[r2SCAN meta-GGA] ScAl3N4 (Pm-3m, #221): mean atomic volume = 9.2 Å³/atom
[EAM (force field)] hexagonal close-packed palladium: mean atomic volume = 14.8 Å³/atom [expt.: Pd (Fm-3m): volume 14.71 Å³/atom (diffraction)]
[r2SCAN+D3(BJ)] Ag2Bi2SO3 (Imm2, #44): mean atomic volume = 18.2 Å³/atom
[PET-MAD-S 1.6+D3(BJ) (machine-learned potential)] GaAlAsSb (R3m, #160), (0001) plane strained biaxially by -2%: mean atomic volume = 24.7 Å³/atom
[PET-OMat-S+D3(BJ) (machine-learned potential)] Bi3SbSeTe5 (Cm, #8): mean atomic volume = 32.4 Å³/atom
[DFT (PBE)] anatase-type zirconia: mean atomic volume = 14.6 Å³/atom [expt.: ZrO2 (P21/c): volume 11.70 Å³/atom (diffraction)]
[DFT (PBEsol)] monoclinic GaAlO3 (C2/m), -0.8% uniaxial strain along [100]: mean atomic volume = 10.0 Å³/atom
[PET-OMat-S (machine-learned potential)] Ba2CeCrS6 (P4/mmm, #123): mean atomic volume = 26.2 Å³/atom
[AM05] Nb2W3 (Fmmm): mean atomic volume = 16.3 Å³/atom
[r2SCAN meta-GGA] AgCu2Al (F-43m, #216): mean atomic volume = 13.7 Å³/atom
[PET-OMAD-S (machine-learned potential)] Si2GeSn (P3m1, #156), (0001) plane strained biaxially by +3%: mean atomic volume = 25.1 Å³/atom
[MEAM (force field)] MnFeNi (I4mm, #107), (001) plane strained biaxially by -1.5%: mean atomic volume = 11.6 Å³/atom